DFT results

| Formula | Space group | Case | Functional | Remark | Ionization energy [eV] | observed |
|---|---|---|---|---|---|---|
| GeSi5 | P3m1 | (11-20) surface, 5.9 Å film, hydrogen-capped | HSE06@PBE | - | 5.2 | - |
| Sn2BiSb3Te8 | Pm | sheet, 1 layer | rev-vdW-DF2 | - | 5.1 | - |
| ZnHgSTe | P3m1 | (11-20) surface, 4.3 Å film | PBE+D3 | - | 5.8 | - |
| zincblende GaSb (110) surface | - | 13.2 Å film | rSCAN | - | 4.7 | ionisation energy = 4.76 eV (single crystal, (110) face, photoelectric threshold) |
| beta-Sn3N4 (0001) surface | - | 8.6 Å film | HSE06 | - | 6.4 | Sn3N4 (Fd-3m): ionisation energy = 5.9 eV (film) |
| CaCuAlSb2 (calcium copper aluminum antimonide) | No. 156 | (11-20) surface, 6.6 Å film | PBEsol | - | 4.0 | - |
| ScGaN2 (scandium gallium nitride) | No. 166 | (11-20) surface, 6.2 Å film | PBEsol | - | 4.1 | - |
| In2Ga3As5 (indium gallium arsenide) | No. 5 | (100) surface, 18.5 Å film | HSE06@PBE | - | 5.1 | - |
| CuPt-ordered InGaP2 | R3m | (11-20) surface, 4.0 Å film | PBE | - | 5.5 | - |
| CuPt-ordered Ga2PAs | R3m | (11-20) surface, 7.8 Å film | HSE06@PBE | - | 5.5 | - |
| Sb2 Se3 | No. 62 | two-dimensional crystal, 1 layer | PBEsol+D3(BJ) | - | 5.3 | Sb2 Se3 (orthorhombic, Pbnm setting, Pnma): ionisation energy = 5.13 eV ((100) face, XPS valence band edge and secondary electron cut-off) |
| WMoS4 (tungsten molybdenum sulfide) | - | two-dimensional crystal | HSE06 | - | 6.3 | - |
| MgSn5O6 (magnesium tin oxide) | No. 8 | two-dimensional crystal, 2 layers | r²SCAN+rVV10 | doubtful | 5.1 | - |
| lonsdaleite (C) | No. 194 | (0001) surface, 18.7 Å film, hydrogen-capped | PBEsol | - | 3.1 | - |
| PbO (lead oxide) | No. 129 | two-dimensional crystal, 2 layers | LDA | - | 4.6 | - |
| Hf2SnS6 | C2/m | sheet, 2 layers | optB88-vdW | - | 6.9 | - |
| O5 P1 Ta1 | - | slab model of the (100) surface, about 10 Å thick (on the ordered crystal's own axes), with Se for the outermost O | rVV10 | - | 5.6 | - |
| InGa3P4 (indium gallium phosphide) | No. 156 | (11-20) surface, 7.9 Å film | HSE06@PBE | - | 5.9 | - |
| LiInS2 (lithium indium sulfide) | - | slab model of the (11-20) surface, about 8 Å thick (on the ordered crystal's own axes), with Te for the outermost S | PBE+D4 | - | 5.8 | - |
| MgSiO3 | - | (100) film, about 10 Å thick (on the ordered crystal's own axes), with Sn for the outermost Si | HSE06@PBE | - | 7.8 | - |
| AgTlTe (silver thallium telluride) | No. 62 | (010) surface, 4.9 Å film | HSE06@PBE | doubtful: the cells may differ in a second way, such as a distortion that only some of them made, so their differences needn't come from the stated change | 4.2 | - |
| Cd3 S2 Se2 Zn1 (010) surface | No. 8 | 10.4 Å film | LDA | - | 5.9 | - |
| BiSc3Se2Te2S2 | - | sheet | revTPSS | doubtful | 5.9 | - |
| Si-I (001) surface | - | 10.9 Å film, hydrogen-capped | HSE06 | - | 5.4 | - |